According to PET-OMAD-S (machine-learned potential), Ag2HgPbSe2Te2 (Fmm2) has a cell volume per atom of 31 Å3/atom.
According to r2SCAN, the zinc gallium oxide ZnGa2O4 (Cmcm) has a cell volume per atom of 9 Å3/atom.
According to PBEsol, AgInGeSe4 (I-4) ([001] axis strained uniaxially by +1.5%) has a cell volume per atom of 26 Å3/atom.
According to PET-OMAD-S (machine-learned potential), ordered Ba0.75Ca0.25S (Cmmm) has a cell volume per atom of 30 Å3/atom.
According to PET-OMat-S (machine-learned potential), AlPO4 (P21) has a cell volume per atom of 16 Å3/atom. Experiment gives AlPO4 (P3121) a volume of 12.89 Å³/atom (diffraction).
At the SCAN+rVV10 level, Al2BPAs2 (P3m1) (9 GPa) shows a cell volume per atom of 17 Å3/atom.
At the optB88-vdW level, BaCaZnCd (F-43m) shows a cell volume per atom of 31 Å3/atom.
At the LDA level, In3AlAs2Sb2 (Pmm2) shows a cell volume per atom of 29 Å3/atom.
According to PBEsol, TaW2Mo intermetallic (Immm) (16 GPa) has a cell volume per atom of 15 Å3/atom.
At the PBEsol level, PtMn intermetallic (P4/mmm) ([001] axis strained uniaxially by -0.8%) shows a cell volume per atom of 14 Å3/atom. Experimentally, unstrained PtMn (P4/mmm) has a volume of 14.66 Å³/atom (diffraction).
According to r2SCAN, the sodium thallium bismuth iodide Na2TlBiI6 (R3) has a cell volume per atom of 42 Å3/atom.
At the r2SCAN level, N2H8AtCl (F-43m) (1.5 GPa) shows a cell volume per atom of 11 Å3/atom.
At the GFN1-xTB (tight binding) level, WMo2S2Se4 (Cm) ([010] axis strained uniaxially by +2.4%) shows a cell volume per atom of 19 Å3/atom.
At the PBEsol+D3(BJ) level, ordered Hg0.25Zn0.75S (P-43m) shows a cell volume per atom of 20 Å3/atom.
According to OFR2, InSnSb (P63mc) has a cell volume per atom of 29 Å3/atom.
According to PBEsol, Ca2Zn2SiAl (P-6m2) has a cell volume per atom of 21 Å3/atom.
At the PBEsol level, KO2Cl (Cmcm) shows a cell volume per atom of 18 Å3/atom. In the lab, it shows a volume of 18.07 Å³/atom (293 K, diffraction).
At the HSE06 level, MnCuZn6 intermetallic (P4/mmm) (+1% (001) biaxial strain) shows a cell volume per atom of 14 Å3/atom.
At the LDA level, HfMoSn (I4mm) shows a cell volume per atom of 18 Å3/atom.
At the PBEsol level, the francium rubidium silver telluride FrRbAg2Te2 (C2/m) shows a cell volume per atom of 35 Å3/atom.
According to r2SCAN+D3(BJ)-ATM, cubic SrTiO3 (Pm-3m) has a cell volume per atom of 12 Å3/atom. Experimentally, it has a volume of 11.91 Å³/atom (diffraction).
According to PBEsol, the lanthanum aluminum tantalum oxide LaAlTa2O8 (P2/m) has a cell volume per atom of 12 Å3/atom.
At the r2SCAN level, MgZn3S2Se2 (Cmm2) shows a cell volume per atom of 22 Å3/atom.
According to BEEF-vdW, the yttrium silver silicide YAg2Si2 (I4/mmm) has a cell volume per atom of 19 Å3/atom.